Computed values

Crystal, Space group, Case, Functional, Remark, Result, lab value
Cs3ZnCl5, I4/mcm, +1.5% uniaxial strain along [100], PBEsol, -, unit cell dimension c 14.27 Å; density ρ 3.540 g cm⁻³; mean nearest-neighbour distance 2.782 Å; shortest Cs nearest-neighbour distance 3.387 Å; maximum distance from Cs to its first-shell neighbors 3.826 Å; ⟨ε_⊥⟩ -0.437 %, "unstrained Cs3ZnCl5 (I4/mcm): a = 9.242, c = 14.493 Å (292 K, diffraction)"
VSnSe3S, -, "2D sheet, in-plane strain: +0.8%, biaxial", RPBE, -, N(E) within ~0.2 eV of E_F 0.430 states/eV per atom; spin polarisation in the vicinity of the Fermi level 54.81 %; maximum site-projected spin moment 0.952 μ_B, -
orthorhombic Ca3AsSb, Pmm2, (001) in-plane biaxial strain of -1%, LAK, -, conduction-band effective mass 0.80 m0, -
rhombohedral ZrSi3C4, R3m, -, LDA, doubtful: it includes the strain energy of another functional's geometry, formation energy 0.6 eV atom⁻¹, -
hexagonal MoTaTe4, P-6m2, (0001) in-plane biaxial strain of -2%, rev-vdW-DF2, -, N(E) within ~0.2 eV of E_F 0.642 states/eV per atom; strain energy 9.882 meV atom⁻¹; average in-plane stress (tensile positive) -3.003 GPa, -
cubic PbGe, F-43m, +1.6% [111] uniaxial strain, r2SCAN+rVV10, -, N(E) within ~0.2 eV of E_F 0.144 states/eV per atom; strain energy 1.839 meV atom⁻¹; uniaxial stress (tension positive) 1.172 GPa, -
monoclinic CoPd3Si4, Pm, at a pressure of 8 GPa, r2SCAN+rVV10, -, computed energy gap 0.0 eV, -
L12 Pd3Sn, -, -0.5% [111] uniaxial strain, PBEsol, -, cell volume per atom 16 Å^3/atom, unstrained Pd3Sn (Pm-3m): volume 15.61 Å³/atom (diffraction)
tetragonal VWO5, I4mm, -, PET-MAD-S 1.6 (machine-learned potential), without LO-TO splitting, highest optical phonon frequency at Γ 984 cm-1, -
tetragonal Ba2SnTiO6, P4/mmm, -, PBEsol0, -, computed lowest direct bandgap 4.220 eV, -
α-quartz SiO2, P3121, (0001) in-plane biaxial strain of -2.4%, PBEsol, -, strain energy 4.667 meV atom⁻¹; average in-plane stress (tensile positive) -2.067 GPa, -
CrPtTe4, P2/m, at 4 GPa, r2SCAN, -, N(E) within ~0.2 eV of E_F 0.312 states/eV per atom; spin polarisation in the vicinity of the Fermi level 3.65 %; maximum site-projected spin moment 3.022 μ_B, -
rhombohedral KNbO3, R3m, -, GW (G0W0@PBE), -, computed energy gap 3.8 eV, -
Mn2Fe3Ni3, Pmm2, -, PBEsol, doubtful, net magnetization 0.7 μ_B/atom, -
Ag2GeO2, C2/c, -, PBE, doubtful: it includes the strain energy of another functional's geometry, formation energy -0.5 eV atom⁻¹, -
tetragonal Ca2Mn2N, P4/mmm, -, r2SCAN+rVV10, -, N(E) within ~0.4 eV of E_F 0.632 states/eV per atom, -